Crystal	Symmetry	Case	Method	Remark	Result	measured
W3MoSe8	P-6m2	-	MACE-MPA-0+D3(BJ) (machine-learned potential)	-	volume 20.5 Å³ per atom	-
WMo3Se2Te6	P3m1	-	rVV10	-	length of lattice vector a 3.535 angstrom; c-axis length 27.98 angstrom; ρ_calc 7.652 g/cm³; mean distance to the closest neighbouring atom 2.705 angstrom	-
monoclinic Ti₄CN₃	C2/m, #12	biaxially strained by +1.5% in the (001) plane	DFT (r2SCAN)	-	volume 9.9 Å³ per atom	-
rhombohedral ordered Al₀.₂Sc₀.₈N	R3̄m, #166	biaxially strained by +1% in the (0001) plane	DFT (r2SCAN)	-	volume 10.9 Å³ per atom	-
orthorhombic KLiTa₂S₆	Cmmm, #65	-	MACE-MPA-0 (machine-learned potential)	-	G_VRH 36.26 GPa; VRH-averaged elastic modulus E 91.67 GPa; νH 0.264; speed of sound (longitudinal, polycrystalline) 4.971 km/s; polycrystalline transverse sound velocity 2.815 km/s; Debye temperature (elastic) 333.7 K	-
monoclinic PbHgZn₂Te₄	Cm, #8	in the CdHgZn₂Te₄ lattice	DFT-PBE	doubtful	DOS within ~0.2 eV of EF 0.056 states/eV per atom	-
tetragonal GdRu₂Ge₂	I4/mmm, #139	-	DFT-PBEsol	-	ρ_calc 9.592 g/cm³; mean distance to the closest neighbouring atom 2.581 angstrom; length of lattice vector a 4.212 angstrom; c-axis length 9.848 angstrom; mean bond length between the Ge site and its 5 nearest neighbours 2.444 angstrom	a = 4.232, c = 9.88 Å (single crystal, 300 K, single-crystal X-ray diffraction)
orthorhombic CuNiCl₄	Cmmm, #65	-	AM05	doubtful: it relaxed to a cell whose proportions differ from the given one's by over 8%	volume 20.8 Å³ per atom	-
MgZnO2	P3m1	-	HSE06@PBE	-	calculated smallest valence-to-conduction band gap at the same k-point 3.224 eV	MgZnO2 (alloy, P63mc): band gap 4.5 eV (film)
rhombohedral Y₂Ga₂AlN₅	R3m, #160	-	SevenNet-0 (machine-learned potential)	-	heat of formation -0.81 eV atom⁻¹	-
orthorhombic TiVCo₂Si₂	Pmc2₁, #26	-1.2% [001] uniaxial strain	DFT-PBE	-	DOS within ~0.4 eV of EF 0.791 states/eV per atom; E(ε) − E(0) 1.381 meV per atom; longitudinal stress in uniaxial tension (+) or compression (−) -2.820 GPa	-
monoclinic ordered Sn₀.₇₅Ge₀.₂₅O₂	C2/m, #12	-2.4% [010] uniaxial strain	DFT-PBEsol	-	volume 11.4 Å³ per atom	-
monoclinic Ta₃Hf₂C₅	C2/m, #12	in the Ta₃Ti₂C₅ lattice	DFT-PBE	-	DOS within ~0.2 eV of EF 0.252 states/eV per atom	-
Ag2CuSn	Pmn21	-	SevenNet-0 (machine-learned potential)	-	K0 87 GPa	-
rhombohedral ordered ZnS₀.₂Te₀.₈	R3m, #160	-	PET-OMat-S (machine-learned potential)	-	volume 27.6 Å³ per atom	-
tetragonal MnCoAs	P4/nmm, #129	biaxially strained by -1% in the (001) plane	DFT-PBEsol	-	ε⊥ (normal to the (001) plane) 0.636 %	-
trigonal GeSi₅C₅Sn	P3m1, #156	-	SevenNet-l3i5 (machine-learned potential)	without LO-TO splitting	highest phonon wavenumber at q = 0 (without LO–TO splitting) 843 cm-1	-
tetragonal VMoN₂	P4/mmm, #123	-	AM05	doubtful	magnetic moment per atom 0.00 μB/atom	-
vanadium diselenide	-	atomically thin sheet, in the NbSe₂ lattice	DFT (LDA)	doubtful	DOS within ~0.2 eV of EF 0.831 states/eV per atom; spin polarization ratio near the Fermi energy -1.16 %	-
KNbO3	Pm-3m	+2% biaxial strain in the (001) plane	DFT-PBE	-	ρ_calc 4.436 g/cm³; mean distance to the closest neighbouring atom 2.193 angstrom; shortest O nearest-neighbour distance 1.998 angstrom; largest O–ligand distance in the first coordination shell 2.053 angstrom; ε⊥ (normal to the (001) plane) -0.734 %	unstrained KNbO3 (cubic perovskite, Pm-3m): density 4.634 g/cm³ (calculated from crystal structure)
alpha-PbO2-type tin dioxide	-	biaxially strained by -1% in the (010) plane	DFT-PBEsol	-	lowest q = 0 optical phonon frequency ν_opt (minus sign if imaginary) 137.8 cm-1; average ε∞ 4.715; orientationally averaged refractive index in the long-wavelength limit 2.171	unstrained SnO2 (P42/mnm): electronic permittivity 4.1 (approximate value), refractive index 2 (mean index)
ReO3-type tungsten trioxide	-	-	CHGNet 0.3.0 (machine-learned potential)	-	lowest q = 0 optical phonon frequency ν_opt (minus sign if imaginary) -157.7 cm-1	-
rock-salt YN	Fm-3m	-	WC	doubtful: the gap is so narrow that the bands may be crossed or inverted	calculated smallest valence-to-conduction band gap at the same k-point 0.463 eV	smallest direct gap 1.45 eV (powder, optical absorption edge)
B2 CoFe	-	biaxially strained by -2% in the (001) plane	MACE-MPA-0 (machine-learned potential)	-	E(ε) − E(0) 8.503 meV per atom; average of the two in-plane principal stresses (tension taken as positive) -5.637 GPa	-
orthorhombic Na₂TaNbO₆	Pmm2, #25	-	SevenNet-l3i5 (machine-learned potential)	-	heat of formation -2.52 eV atom⁻¹	-
hexagonal cobalt(II) telluride	P6₃/mmc, #194	+1.5% biaxial strain in (0001), no Poisson relaxation	PBE+SOC	-	electronic DOS g(EF) 0.901 states/eV per atom	-
SnGaSbSe₄	-	atomically thin sheet	hybrid DFT (HSE06)	-	calculated smallest valence-to-conduction band gap at the same k-point 0.976 eV	-
rhombohedral PbAl	R3̄m, #166	-	PET-OMat-S (machine-learned potential)	-	heat of formation 0.29 eV atom⁻¹	-
monoclinic AlGaPAs	Pm, #6	-	HSE06@PBE	-	calculated smallest valence-to-conduction band gap at the same k-point 2.099 eV	-
C15 ZrV₂	-	-	DFT-PBEsol	-	volume 15.9 Å³ per atom	volume 17.01 Å³/atom (diffraction)
hexagonal MgSn₃	P6₃/mmc, #194	-	DFT-PBE	-	ρ_calc 6.032 g/cm³; mean distance to the closest neighbouring atom 3.289 angstrom; length of lattice vector a 6.628 angstrom; c-axis length 5.506 angstrom; mean bond length between the Sn site and its 12 nearest neighbours 3.335 angstrom	-
tetragonal strontium aluminum niobate	P4/mmm, #123	in the Sr₂RuNbO₆ lattice	DFT-PBEsol	-	mean distance to the closest neighbouring atom 2.141 angstrom; mean bond length between the Al site and its 6 nearest neighbours 1.979 angstrom	-